DFT-PBE run on tetragonal Cu15Al4 [P4/mmm, No. 123], -2% equibiaxial strain in (001) finished: density of states within about 0.4 eV of the Fermi level = 0.311 states/eV per atom, mean in-plane stress, positive in tension = -3.260 GPa
DFT-PBEsol run on trigonal LaYO3 [P-3m1, No. 164], +1.5% equibiaxial strain in (0001) finished: electron effective mass = 1.03 electron masses
PET-OMat-S (machine-learned potential) run on rhombohedral InAlSb2 [R3m, No. 160] finished: volume = 33 Å³ per atom
PW91 run on orthorhombic Ba3ZrTi2O9 [Pmm2, No. 25], +3.38% shear deformation between [100] and [010] (remark: doubtful: the cell may not be fully relaxed) finished: calculated band gap = 2.1 eV
MACE-MPA-0 (machine-learned potential) run on RhCoAl2 [P4/mmm] finished: shear modulus (Hill average) = 108.0 GPa, Young's modulus (Hill average) = 273.8 GPa, elastic constant C11 = 322.8 GPa, elastic constant C12 = 131.7 GPa, elastic constant C13 = 137.5 GPa, elastic constant C33 = 305.8 GPa
MACE-MPA-0 (machine-learned potential) run on monoclinic MgHgZn2O4 [Cm, No. 8] finished: volume = 14 Å³ per atom
PET-MAD-S 1.6 (machine-learned potential) run on LuBiTa2Se8 [Cm] finished: volume = 28 Å³ per atom
GLLB-SC run on trigonal Al2PAs [P3m1, No. 156], +3.6% shear deformation between [0001] and [1-100] finished: hole mass (harmonic mean over directions) = 0.411 m_e
PET-OMat-S (machine-learned potential) run on hexagonal BaReO3 [P63/mmc, No. 194] finished: elastic constant C11 = 128.7 GPa, elastic constant C12 = 48.25 GPa, elastic constant C13 = 42.52 GPa, elastic constant C33 = 164.2 GPa, elastic constant C44 = -7.48 GPa
DFT (LDA) run on monoclinic In2Al2NAs3 [Pm, No. 6], +1.2% strain applied along the [100] axis finished: lattice constant a = 5.478 Å, lattice constant b = 3.786 Å, lattice constant c = 7.991 Å, density = 5.234 g/cm³, mean distance to the nearest neighbour = 2.251 Å, shortest distance from As to its first shell of neighbours = 2.414 Å
MACE-MPA-0+D3(BJ) (machine-learned potential) run on tetragonal KYPb2O6 [I-42m, No. 121] finished: formation energy = -1.8 eV per atom
DFT-PBEsol run on rhombohedral ScInN2 [R-3m, No. 166], +1.6% equibiaxial strain in (0001) finished: strain normal to the (0001) plane = -0.900 %
DFT-PBEsol run on trigonal WMo3Se6Te2 [P3m1, No. 156] finished: calculated band gap = 0.7 eV
DFT-PBEsol run on rhombohedral Tl3SbS3 [R3m, No. 160], +4.5% shear deformation between [0001] and [1-100] (remark: doubtful: the k-points may have missed a band edge, or a crossing of bands) finished: electron effective mass = 0.27 electron masses; vs lab value: unstrained Tl3SbS3 (R3m): electron mass 0.12 m_e (10 K, from exciton line shapes in wavelength-modulated reflection)
DFT-PBEsol run on tetragonal CaGa2 [I41/amd, No. 141] finished: density = 4.513 g/cm³, mean distance to the nearest neighbour = 2.707 Å, lattice constant a = 4.206 Å, shortest distance from Ga to another atom = 2.450 Å
HSE06@PBE run on Au2GeO2 [C2/c] finished: calculated band gap = 1.6 eV
LAK run on Sb2S [Cmce], at 6 GPa finished: density of states within about 0.4 eV of the Fermi level = 0.423 states/eV per atom
PET-MAD-S 1.6 (machine-learned potential) run on hexagonal SiGe [P63mc, No. 186], initial space group P63mc finished: elastic constant C44 = 41.69 GPa
PBE+D3(BJ) run on cubic AgRu3 [Pm-3m, No. 221] finished: density of states within about 0.2 eV of the Fermi level = 1.385 states/eV per atom, mean Fermi velocity = 3.582 10⁵ m/s, spin polarisation near the Fermi level = 17.98 %, shear modulus (Hill average) = 119.4 GPa, Young's modulus (Hill average) = 308.8 GPa, elastic constant C11 = 370.8 GPa
MACE-MPA-0 (machine-learned potential) run on cubic Ni4Mn3Al [Im-3m, No. 229] finished: formation energy = -0.2 eV per atom
vdW-DF-cx run on trigonal SnSi3C4 [P3m1, No. 156], +2% equibiaxial strain in (0001) finished: volume = 12 Å³ per atom
DFT-PBEsol run on Ir3NiSi4 [Pm] finished: volume = 14 Å³ per atom
DFT-PBEsol run on Ba3HfZr2O9 [Cmmm], on the lattice of Pb3HfZr2O9 finished: mean distance to the nearest neighbour = 2.232 Å, mean distance from the Ba site to its first shell of neighbours = 2.920 Å
PBE+D3 run on rhombohedral GaAlO3 [R3, No. 146], +1% equibiaxial strain in (0001) finished: hole mass (harmonic mean over directions) = 1.637 m_e